Calculated properties

| compound | space group | measured | method | remark | result |
|---|---|---|---|---|---|
| monoclinic K1 Pr1 Se4 Si1 | #4 | - | DFT-HSE06 | 4f levels left out | computed least direct gap 3.09 eV; computed band gap with spin-orbit coupling 2.95 eV |
| monoclinic Cu2 Hf3 Se8 Tl2 | #12 | - | DFT-HSE06 | - | computed least direct gap 1.40 eV |
| orthorhombic Al1 Se6 Y3 | #36 | - | DFT-HSE06 | - | computed least direct gap 2.66 eV |
| rhombohedral Mg3 Mo1 O6 | #146 | - | DFT-HSE06 | - | computed least direct gap 4.16 eV; computed band gap with spin-orbit coupling 3.97 eV; density 4.21 g/cm³; energy above competing phases 64 meV/atom |
| chalcopyrite MgGeAs₂ | - | - | HSEsol | - | computed least direct gap 1.57 eV; density 4.24 g/cm³; energy above competing phases 12 meV/atom |
| orthorhombic Ca1 Cu1 O4 V1 | #63 | - | DFT-HSE06 | - | computed least direct gap 2.56 eV |
| K2TiTeO6 | P-31c | - | DFT-HSE06 | - | computed least direct gap 4.07 eV; computed band gap with spin-orbit coupling 3.99 eV |
| monoclinic I4 Li1 Y1 | #10 | - | DFT-HSE06 | - | computed least direct gap 3.10 eV |
| tetragonal Ga2 Ge1 N4 Zn1 | #121 | Ga2 Ge1 N4 Zn1 (alloy, P63mc): band gap = 3.02 eV | DFT-HSE06 | - | computed least direct gap 3.04 eV; computed band gap with spin-orbit coupling 3.04 eV |
| orthorhombic As1 Li1 O6 W1 | #33 | - | DFT-HSE06 | - | computed least direct gap 4.76 eV |
| tetragonal K4 O10 U3 | #139 | - | DFT-HSE06 | - | computed least direct gap 1.94 eV |
| ThGeO4 | I41/a | density = 8.05 g/cm³ (scheelite (α), X-ray density) | DFT-HSE06 | - | computed least direct gap 6.13 eV; density 8.05 g/cm³; energy above competing phases 18 meV/atom |
| monoclinic Bi2 O10 Se3 | #15 | - | DFT-HSE06 | - | computed least direct gap 5.09 eV |
| tetragonal As4 Be1 Si2 Zn1 | #82 | - | DFT-HSE06 | - | computed least direct gap 1.76 eV; computed band gap with spin-orbit coupling 1.65 eV |
| orthorhombic Ag2 K1 Nb1 Se4 | #40 | - | DFT-HSE06 | - | computed least direct gap 2.16 eV |
| tetragonal Cd2 Si1 Te4 | #121 | - | DFT-HSE06 | - | computed least direct gap 2.38 eV; computed band gap with spin-orbit coupling 2.07 eV |
| orthorhombic La1 O11 Sr2 Ta3 | #44 | - | DFT-HSE06 | - | computed least direct gap 4.40 eV; computed band gap with spin-orbit coupling 4.23 eV |
| tetragonal Cu1 Ga1 In1 Li1 Te4 | #82 | - | DFT-HSE06 | - | computed least direct gap 1.70 eV; computed band gap with spin-orbit coupling 1.44 eV |
| monoclinic Li5 Ni5 O12 Sn2 | #5 | - | DFT-HSE06 | - | computed least direct gap 2.36 eV; density 5.65 g/cm³; energy above competing phases 16 meV/atom |
| orthorhombic Al1 Ca1 F1 O4 Sr2 | #69 | - | DFT-HSE06 | - | computed least direct gap 6.50 eV |
| ilmenite-type ZnGeO3 | R-3 | - | DFT-HSE06 | - | computed least direct gap 4.61 eV |
| monoclinic Ca1 Co3 O13 P3 | #11 | - | r2SCANh | - | computed least direct gap 1.75 eV; density 3.72 g/cm³; energy above competing phases 16 meV/atom |
| orthorhombic Al1 Li1 Se1 Te1 | #33 | - | HSE06+D3 | - | computed least direct gap 3.72 eV; computed band gap with spin-orbit coupling 3.38 eV; density 4.00 g/cm³; energy above competing phases 7 meV/atom |
| orthorhombic C3 Ca3 Cl2 | #63 | - | DFT-HSE06 | - | computed least direct gap 2.08 eV |
| ZnAlAsTe | R3m | - | DFT-HSE06 | - | computed least direct gap 1.93 eV; computed band gap with spin-orbit coupling 1.66 eV |
| tetragonal Ag1 Al1 Mg2 S4 | #121 | - | DFT-r2SCAN | - | computed least direct gap 3.19 eV |
| InAlTe3 | Cc | - | DFT-HSE06 | - | computed least direct gap 1.84 eV |
| cubic Co4 Ge1 O8 | #216 | - | DFT-r2SCAN | - | computed least direct gap 1.28 eV |
| LaMn3V4O12 | Im-3 | - | r2SCAN+U | - | computed least direct gap 0.41 eV |
| rhombohedral Al1 C1 O1 Sc1 | #166 | - | DFT-HSE06 | - | computed least direct gap 2.44 eV; density 3.59 g/cm³; energy above competing phases 12 meV/atom |
| RbCuTe3 | P-1 | - | DFT-HSE06 | - | computed least direct gap 0.74 eV; computed band gap with spin-orbit coupling 0.55 eV |
| Ag2ZnSnSe3S | Cm | - | HSE06+D3 | - | computed least direct gap 0.87 eV; computed band gap with spin-orbit coupling 0.84 eV; density 5.68 g/cm³; energy above competing phases 48 meV/atom |